{"compound": "Ni", "method": "DFT (PBE)", "V/N [Å³ per atom]": 11.0, "observed": "volume 10.94 Å³/atom (diffraction)"}
{"compound": "SnSi4C2Ge3", "space_group": "Cm", "system": "-2% uniaxial strain along [001]", "method": "PET-OMat-S (machine-learned potential)", "V/N [Å³ per atom]": 17.2}
{"compound": "CuHFCl", "space_group": "R3m", "system": "under biaxial strain of +2% in the (0001) plane", "method": "r2SCAN+D4", "V/N [Å³ per atom]": 17.4}
{"compound": "ordered Hf₀.₂₅Zr₀.₇₅O₂", "space_group": "C222", "system": "under biaxial strain of -1.5% in the (100) plane", "method": "DFT (PBE)", "V/N [Å³ per atom]": 14.4}
{"compound": "YSc2In3N6", "space_group": "C2/m", "system": "+1.6% uniaxial strain along [010]", "method": "PET-OMAD-S (machine-learned potential)", "V/N [Å³ per atom]": 12.5}
{"compound": "In2Ga3Sb5", "space_group": "R3m", "system": "-2% biaxial strain in the (0001) plane", "method": "SevenNet-l3i5 (machine-learned potential)", "V/N [Å³ per atom]": 31.8}
{"compound": "GaSb", "method": "PBE+D3(BJ)", "V/N [Å³ per atom]": 29.2}
{"compound": "α-Sn", "space_group": "Fd3̄m", "method": "CHGNet 0.3.0 (machine-learned potential)", "V/N [Å³ per atom]": 36.9, "observed": "volume 34.19 Å³/atom (diffraction)"}
{"compound": "ZrVMn", "space_group": "Imma", "system": "+0.75% strain applied along the [010] axis", "method": "MACE-MPA-0 (machine-learned potential)", "V/N [Å³ per atom]": 15.4}
{"compound": "Al2Ga2PSb3", "space_group": "Amm2", "system": "at 1.5 GPa", "method": "DFT (PBEsol)", "V/N [Å³ per atom]": 26.0}
{"compound": "Bi₂TeI", "space_group": "R3̄m", "system": "under biaxial strain of -2.4% in the (0001) plane", "method": "PBE+D3(BJ)", "V/N [Å³ per atom]": 35.9}
{"compound": "In₃P₂As", "space_group": "C222", "method": "GFN1-xTB (tight binding)", "V/N [Å³ per atom]": 27.0}
{"compound": "Li4PH", "space_group": "I41/a", "method": "DFT (PBEsol)", "V/N [Å³ per atom]": 14.0}
{"compound": "Sr₂ScTaO₆", "space_group": "Amm2", "method": "SevenNet-l3i5 (machine-learned potential)", "V/N [Å³ per atom]": 13.7}
{"compound": "ordered Zr₀.₅Ti₀.₅O₂", "space_group": "Pmn2₁", "system": "under biaxial strain of +2% in the (001) plane", "method": "DFT (PBEsol)", "V/N [Å³ per atom]": 18.9}
{"compound": "NbP", "space_group": "I4₁md", "system": "-3% strain applied along the [110] axis", "method": "DFT (r2SCAN)", "V/N [Å³ per atom]": 15.7}
{"compound": "Fe₂CoCu", "space_group": "Pmmm", "method": "DFT (PBEsol)", "V/N [Å³ per atom]": 11.0}
{"compound": "Ti₂ZrMoSi₄", "space_group": "Pm", "system": "+3.6% strain applied along the [100] axis", "method": "DFT (LDA)", "V/N [Å³ per atom]": 14.9}
{"compound": "Ba₃N", "space_group": "P6₃/mcm", "method": "AM05", "V/N [Å³ per atom]": 40.3}
{"compound": "Sn₇Si₅", "space_group": "P3m1", "system": "under biaxial strain of -2% in the (0001) plane", "method": "GFN1-xTB (tight binding)", "V/N [Å³ per atom]": 27.9}
{"compound": "TiCoNi₂Al₂", "space_group": "Amm2", "system": "-0.8% strain applied along the [010] axis", "method": "EAM (force field)", "remark": "doubtful: it relaxed to a cell whose proportions differ from the given one's by over 8%", "V/N [Å³ per atom]": 13.6}
{"compound": "CuPt-ordered GaAlAs2", "space_group": "R3m", "system": "-1.5% uniaxial strain along [0001]", "method": "DFT (PBEsol)", "V/N [Å³ per atom]": 22.8}
{"compound": "GaAl5P3As3", "space_group": "P3m1", "system": "at 4 GPa", "method": "CHGNet 0.3.0 (machine-learned potential)", "V/N [Å³ per atom]": 21.0}
{"compound": "NiSc", "space_group": "Pm3̄m", "method": "DFT (LDA)", "V/N [Å³ per atom]": 14.6, "observed": "volume 15.94 Å³/atom (diffraction)"}
{"compound": "ordered Zr₀.₄Ti₀.₆N", "space_group": "R3̄m", "system": "P = 1.5 GPa", "method": "PET-OMat-S (machine-learned potential)", "V/N [Å³ per atom]": 10.6}
{"compound": "MnPS₃", "space_group": "C2/m", "system": "under biaxial strain of +2% in the (001) plane", "method": "DFT (LDA)", "V/N [Å³ per atom]": 19.1}
{"compound": "AuScO₂", "space_group": "R3̄m", "method": "DFT (LDA)", "V/N [Å³ per atom]": 13.1}
{"compound": "Sn3Ge2SiN8", "space_group": "Pm", "method": "DFT (PBEsol)", "V/N [Å³ per atom]": 14.1}
{"compound": "Zr₂GeO₆", "space_group": "Immm", "method": "DFT (PBE)", "V/N [Å³ per atom]": 10.8}
{"compound": "Li₇TaO₆", "space_group": "R3", "system": "+4.5% strain applied along the [0001] axis", "method": "AM05", "V/N [Å³ per atom]": 9.5}
{"compound": "CoP₄", "space_group": "Immm", "system": "P = 6 GPa", "method": "DFT (PBE)", "V/N [Å³ per atom]": 13.8}
{"compound": "Sn5SiGe6", "space_group": "P31m", "method": "DFT (r2SCAN)", "V/N [Å³ per atom]": 27.3}